According to hybrid DFT (HSE06), the (010) surface plane of wolframite-type gallium tantalate (P2/c, #13) (thickness t = 11.2 Å) has an ionization energy of 8.63 eV. At the DFT (r2SCAN) level, the (010) surface plane of La4N2O3 (C2/m, #12) (thickness t = 5.5 Å) shows an ionization energy of 2.91 eV. At the hybrid DFT (HSE06) level, the (110) surface of MgCuP (F-43m) (6.1 Å film) shows an ionization energy of 4.31 eV. At the MS2 level, a sheet of orthorhombic GeS (Pnma) (1 layer) shows an ionization energy of 5.32 eV. Experimentally, GeS (orthorhombic (GeS-type, Pnma)) has an ionisation energy of 5.7 eV (photoemission).